How well do first-principles methods describe SrGe2B2O8 (Pnma)?

Volume. Calculations give 11.84 Å³/atom with r²SCAN. Experiment gives 11.79 Å³/atom (293 K, diffraction).